Calculations on Ca3Zn in P-6m2 with HSE06 hybrid DFT yield a volume of 37.1 Å³/atom. With EAM (force field), we obtain for Co₄MoTi₅ in P4/mmm ((110)-plane biaxial strain: -1.5%) a volume of 14.5 Å³/atom. Calculations on ZnTeO4 in P2/c (+1.2% biaxial strain in the (010) plane) with r2SCAN+D3(BJ)-ATM+SOC yield a volume of 11.2 Å³/atom. Calculations on Au₂SbSn in R-3m ((11-20)-plane biaxial strain: +1.5%) with PET-OMat-S (machine-learned potential) yield a volume of 23.9 Å³/atom. With DFT (PBEsol), we obtain for A15 Cr₃Ge a volume of 11.6 Å³/atom. With DFT-LDA, we obtain for Al₂BrITe₂ in Cm a volume of 32.7 Å³/atom. With HSE06 hybrid DFT, we obtain for Cu3N in Pm-3m (+1.5% uniaxial strain along [111]) a volume of 14.0 Å³/atom. Experiment gives unstrained Cu3N (Pm-3m) a volume of 13.87 Å³/atom (diffraction). With DFT (PBEsol), we obtain for Br₂CaCl₂Sr in P-1 a volume of 29.5 Å³/atom. With rVV10, we obtain for alpha-O₂Pt in P-3m1 a volume of 11.9 Å³/atom. With r2SCAN meta-GGA, we obtain for Pb₃SSe₂ in C2/m a volume of 28.5 Å³/atom. With r2SCAN meta-GGA, we obtain for BaCu₂P₂Zn in P-3m1 a volume of 18.0 Å³/atom. With r2SCAN+rVV10, we obtain for zincblende CdSe a volume of 28.5 Å³/atom. Measurements on CdSe (P63mc) find a volume of 28.05 Å³/atom (diffraction).